| Formula | Space group | Case | Theory | Remark | Result | measured |
|---|---|---|---|---|---|---|
| AlHg3CuO5 | #4 | - | r2SCAN+rVV10 | - | net moment 0.00 μB/atom | - |
| Hf4La3N3 | #149 | - | DFT (r2SCAN) | - | density 9.51 g/cm³; energy above competing phases 137 meV/atom; cohesive energy 6.21 eV/atom; states at Fermi level 0.53 per eV per atom | - |
| AuVHf2 | #129 | - | PET-OMat, harmonic, on a structure that the potential relaxed and DFT didn't | - | lowest optical phonon at Γ (negative if imaginary) by a learned potential -14 cm⁻¹; highest phonon at Γ without the LO shift by a learned potential 251 cm⁻¹; lowest phonon among the waves that double the cell (negative if imaginary) by a learned potential -14 cm⁻¹; most imaginary phonon (negative, or 0 if there is none) by a learned potential -14 cm⁻¹; top of the phonon spectrum by a learned potential 251 cm⁻¹ | - |
| Ga3YO6 | #137 | - | DFT (r2SCAN) | - | net moment 0.00 μB/atom | - |
| SiTeS4 | #1 | - | r2SCAN+rVV10 | - | energy of formation -0.35 eV/atom | - |
| CrSbSe3 | #62 | - | hybrid DFT (HSE06) | - | computed band gap 1.24 eV | band gap 0.7 eV (polycrystal, resistivity against temperature) |
| GaMoSbSe5 | P-3 | - | r2SCAN+rVV10 | - | energy of formation -0.54 eV/atom | - |
| RuZrO4 | #10 | - | DFT (r2SCAN) | - | energy of formation -2.41 eV/atom | - |
| Sc7N | #194 | - | DFT (r2SCAN) | - | volume 21.4 Å³/atom | - |
| CrZn2S4 | #8 | - | r2SCAN+rVV10 | - | energy of formation -0.89 eV/atom | - |
| RuCoO3 | #31 | - | r2SCAN+U | - | energy of formation -1.23 eV/atom | - |
| AlGa2Ru4Cr | #107 | - | DFT (r2SCAN) | - | volume 13.4 Å³/atom | - |
| MnTa2Mg | #129 | - | DFT (r2SCAN) | the magnetic order is undecided | largest atomic moment 3.30 μB; magnetisation 0.05 T; size of the spin polarisation at Fermi level 3 % | - |
| MnMoGe | #62 | - | DFT (r2SCAN) | - | computed band gap 0.00 eV | - |
| IrV2O6 | C2/m | - | DFT (r2SCAN) | - | volume 10.1 Å³/atom | - |
| ZnCu4O3 | #47 | - | DFT (r2SCAN) | - | volume 11.2 Å³/atom | - |
| Fe9Hf2Th | #166 | double counting: fixed, kelvin: 600 | r2SCAN+DMFT at 600 K with a fixed double counting, paramagnetic | - | paramagnet's gap by DMFT 0.0 eV; paramagnet's largest lasting local moment along one axis by DMFT 1.31 μB; largest instantaneous local moment along one axis by DMFT 2.13 μB | - |
| Na3ZnSnP3O12 | #9 | - | hybrid DFT (HSE06) | - | computed band gap 4.89 eV | - |
| Sr2ScO3 | P4/nmm | - | DFT (r2SCAN) | - | computed band gap 0.00 eV | - |
| VTaCa2O6 | #14 | bands: r2scan, kelvin: 600 | r2SCAN+DMFT on the frontier bands at 600 K | - | instantaneous local moment along one axis by DMFT on the frontier bands 2 μB | - |
| Cu4GeO6 | C222 | - | r2SCAN+U | - | lead of the best altermagnetic order over the best other -8.4 meV per magnetic atom | - |
| Cs10Ge4MoS16 | #8 | - | hybrid DFT (HSE06) | - | computed band gap 2.43 eV | - |
| orthorhombic SnCa2 | - | - | DFT (r2SCAN) | - | density 3.45 g/cm³; energy above competing phases -64 meV/atom; cohesive energy 3.24 eV/atom | density 3.47 g/cm³ (single crystal, 273 K) |
| Yb2La2Te5 | #12 | - | r2SCAN+rVV10 | - | volume 35.9 Å³/atom | - |